DFT results

Compound, Space group, Case, Method, Remark, Result, experimental value
BeCu₂GeTe₂Se₂, C2, -, PET-OMat-S (machine-learned potential), -, transverse speed of sound in a polycrystal 2.244 km/s; elastic Debye temperature 260.3 K, -
ordered Al₀.₇₅In₀.₂₅N, P-43m, -, G0W0+BSE, -, refractive index at 589 nm with excitons 2.236, -
Y₂RuNi₃, R-3m, -, revTPSS, -, density of states within about 0.2 eV of the Fermi level 0.863 states/eV per atom, -
SrMgSe₄, I222, -, PBEsol, -, volume 24.8 Å³ per atom, -
alpha-cristobalite GeO₂, P4₁2₁2, -, HSE06, -, theoretical smallest direct gap 5.466 eV, "GeO2 (rutile, P42/mnm): band gap 4.68 eV (10 K, optical absorption)"
Al₂O₃, Pnnm, -, PBEsol, -, shear modulus (Hill average) 38.43 GPa; Young's modulus (Hill average) 96.15 GPa; Poisson's ratio (Hill average) 0.251; longitudinal speed of sound in a polycrystal 6.811 km/s; transverse speed of sound in a polycrystal 3.927 km/s, "Al2O3 (R-3c): transverse speed of sound 6.25 km/s (ceramic, AD995 alumina, density 3.88 g/cm3); Al2O3 (corundum, R-3c): longitudinal speed of sound 10.84 km/s (isotropic polycrystalline average); Al2O3 (phase not stated): shear modulus 152 GPa (ceramic, 298 K, 99.5% Al2O3), Young's modulus 400 GPa (bulk value), Poisson's ratio 0.25"
NaAgCdPbO₄, I-4, -, LDA, -, theoretical band gap 0.00 eV, -
La₂AgCuSi₂, P-6m2, -, MS-PBEl, -, density of states within about 0.2 eV of the Fermi level 0.496 states/eV per atom, -
MgCd₃SeTe₃, Pmm2, uniaxially strained by +2% along [010], r²SCAN, -, lattice constant a 4.641 Å; lattice constant b 4.560 Å; lattice constant c 12.54 Å; density 5.152 g/cm³; mean distance to the nearest neighbour 2.761 Å; shortest distance from Cd to its first shell of neighbours 2.703 Å, -
In₃Al₂P₂Sb₃, R3m, -, SevenNet-0+D3(BJ) (machine-learned potential), -, lowest optical phonon at the zone centre (negative if imaginary) 17.04 cm⁻¹, -
BeTe, F-43m, uniaxially strained by -1.5% along [110], HSE06, -, theoretical band gap 2.53 eV, "unstrained BeTe (zinc blende, F-43m): band gap 2.8 eV (300 K, indirect, optical reflection)"
CsGaH4, F-43m, -, PBEsol+D3(BJ), without LO-TO splitting, highest zone-center phonon frequency 1786 cm⁻¹, -
ordered Si₀.₅Ge₀.₅, R3, at 2.5 GPa, r²SCAN, -, volume 19.0 Å³ per atom, -
In₄Al₃As₂Bi₅, R3m, -, r²SCAN, -, density 6.266 g/cm³; mean distance to the nearest neighbour 2.718 Å; lattice constant a 4.520 Å; lattice constant c 77.96 Å; mean distance from the Bi site to its 4 nearest neighbours 2.822 Å, -
ordered Ge₀.₁₂₅Si₀.₈₇₅, R3m, -, B3LYP, -, theoretical smallest direct gap 2.513 eV, -
Sc₂CSb, P6₃/mmc, same cell size and shape as Ti₂CSb, HSE06, without LO-TO splitting, highest zone-center phonon frequency 654 cm⁻¹, -
Au₂In₂SnSb, P-4m2, -, HSE06, -, formation energy -0.13 eV per atom, -
ScLaPt₂Al₂, P-3m1, at 12 GPa, WC, -, density of states within about 0.2 eV of the Fermi level 0.583 states/eV per atom, -
ilmenite-type ZnTiO₃, -, uniaxially strained by +1.5% along [0001], r²SCAN, -, "energy relative to the unstrained cell 1.581 meV/atom; uniaxial stress, positive in tension 3.295 GPa", -
Ca₂Cu₂SbAs, P-6m2, -, HSE06, without LO-TO splitting, highest zone-center phonon frequency 237 cm⁻¹, -
Ti3RhAl3Sn2, P-62m, -, r²SCAN, -, density of states within about 0.2 eV of the Fermi level 1.003 states/eV per atom, -
Nb3CoAl3Si2, P-62m, -, HSE06, -, formation energy -0.50 eV per atom, -
Ba₂MgS₃, P-3m1, -, M06-2X, -, theoretical band gap 5.01 eV, -
NiInGe, F-43m, -, optB88-vdW, without LO-TO splitting, highest zone-center phonon frequency 177 cm⁻¹, -